InCu3S6 (Cmmm); hybrid DFT (HSE06) (remark: doubtful: it includes the strain energy of another functional's geometry); heat of formation 0.0 eV atom⁻¹
Sn6AuPt (R-3); hybrid DFT (HSE06); theoretical band gap Eg 0.0 eV
PtZrS4 (P2/m), +1% (100) biaxial strain; PBE0@PBE; theoretical band gap Eg 2.0 eV
FeMnSr3O7 (Cmmm); DFT (PBEsol); net magnetization 0.6 μB/atom
GaNa4Br5 (C2/m); hybrid DFT (HSE06); atomic volume 28 Å³ per atom
GeSc2S4 (Cccm); DFT (PBEsol) (remark: doubtful: it relaxed to a cell whose proportions differ from the given one's by over 8%); heat of formation -1.4 eV atom⁻¹
BiLu3O6 (R-3); DFT (r2SCAN); theoretical density 9.263 g/cm³; mean distance to the closest neighbouring atom 2.213 Å; lattice parameter a 9.534 Å; c-axis lattice parameter 11.34 Å; ⟨dNN⟩ (Bi site, 6-fold coordination) 2.341 Å
Hg2Cd4SeSTe4 (C222); hybrid DFT (HSE06); theoretical direct gap Eg,dir 0.762 eV
L10 PtFe, 2 GPa; HSE03; DOS within ~0.2 eV of EF 0.395 states/eV per atom; spin polarization near the Fermi level -46.07 %; maximum atom-resolved spin moment 3.355 μB; vs measured: PtFe (P4/mmm): ordered moment 2.8 μB (for Fe, by neutron diffraction, on a bulk sample)
Sc3Sb2Te (P6_3/mmc), uniaxial strain ε = -1% along [1-100]; DFT (PBEsol); DOS within ~0.4 eV of EF 0.407 states/eV per atom; E_strained − E_unstrained 0.649 meV atom⁻¹; axial stress under uniaxial loading (tensile positive) -0.791 GPa
Cr2BaO5 (Pmmn); DFT (PBEsol); incompressibility 70 GPa
CdMgRb2F6 (Fm-3m), +1% (001) biaxial strain; hybrid DFT (HSE06); atomic volume 16 Å³ per atom